At the r²SCAN level, the (11$\bar{2}$0) surface of ordered AlP$_{0.5}$As$_{0.5}$ (space group P3m1) (3.9 Å thick layer) shows a calculated energy band gap of 2.43 eV.
At the HSE03 level, the (110) surface of ScInN2 (space group P4/mmm) (9.2 Å film) shows a calculated energy band gap of 0.61 eV.
According to rev-vdW-DF2, B11 ZrAg (space group P4/nmm) has a calculated energy band gap of 0.00 eV.
At the PBE level, CuW (space group Cmme) shows a calculated energy band gap of 0.00 eV.
At the HSE06@PBE level, Bi2Sb2PO4Cl (space group Cm) shows a calculated energy band gap of 1.65 eV.
According to PBE0, the (11$\bar{2}$0) surface of KYF$_4$ (potassium yttrium tetrafluoride) (space group R$\bar{3}$m) (4.0 Å thick layer) has a calculated energy band gap of 9.12 eV.
At the PW91 level, the (0001) surface of In$_2$Pt$_3$ (space group P6$_3$/mmc) (20.6 Å thick layer) shows a calculated energy band gap of 0.00 eV. Experiment gives bulk In2Pt3 (P63/mmc) a band gap of 0 eV (a metal, no gap).
At the PBEsol+D3(BJ) level, the (0001) surface of ilmenite-type zinc tin trioxide (9.4 Å thick layer) shows a calculated energy band gap of 2.23 eV. Measurements on bulk ZnSnO3 (R-3) find a band gap of 3.7 eV (powder, optical absorption).
At the PBEsol level, BiPdPtSb (space group P3m1) shows a calculated energy band gap of 0.00 eV.
According to HSE06, Ba$_4$HfO$_{12}$Sn$_2$Zr (space group I4/mmm) has a calculated energy band gap of 3.53 eV.
According to PBEsol, the (010) surface of orthorhombic lithium gallium disulfide (15.8 Å thick layer) has a calculated energy band gap of 2.89 eV. Experimentally, bulk LiGaS2 (Pna21) has a band gap of 4.15 eV.
According to PBE, the (11-20) surface of CaGa2P2 (space group P63/mmc) (7.7 Å film) (remark: doubtful: the gap is so narrow that the bands may be crossed or inverted) has a calculated energy band gap of 0.11 eV.